r2SCAN+rVV10 predicts that Na2PdBr6 (P-31m) has a formation energy from the elements of -0.8 eV/atom. r2SCAN meta-GGA predicts that HgSO4 (Pmn21) has a formation energy from the elements of -1.1 eV/atom. Measurements on HgSO4 (Pmn21) find a formation enthalpy of -707.4 kJ/mol, or -1.222 eV/atom (powder, standard thermochemical table). r2SCAN meta-GGA gives RbMoB$_{3}$O$_{8}$ (P1) a formation energy from the elements of -2.4 eV/atom. r2SCAN meta-GGA predicts that LaFeRuGe$_{2}$ (I$\bar{4}$m2) has a formation energy from the elements of -0.6 eV/atom. r2SCAN+rVV10 gives CsBi$_{2}$Br$_{7}$ (P$\bar{1}$) a formation energy from the elements of -1.1 eV/atom. r2SCAN meta-GGA gives SrHgS$_{2}$ (I4$_{1}$/amd) a formation energy from the elements of -1.3 eV/atom. DFT-LDA gives Y$_{3}$Au$_{2}$ (P4/mbm) a formation energy from the elements of -0.8 eV/atom. r2SCAN meta-GGA gives Re$_{2}$Pt (P6$_{3}$/mmc) a formation energy from the elements of -0.1 eV/atom. r2SCAN+rVV10 predicts that Rb4Sr2Sb2O (I4/mmm) has a formation energy from the elements of -1.2 eV/atom. r2SCAN+rVV10 gives laurionite-type Pb(OH)I a formation energy from the elements of -1.1 eV/atom. r2SCAN meta-GGA predicts that CaYO(BO3) (R32) has a formation energy from the elements of -3.3 eV/atom. r2SCAN+rVV10 predicts that PdIBr (Pc) has a formation energy from the elements of -0.3 eV/atom.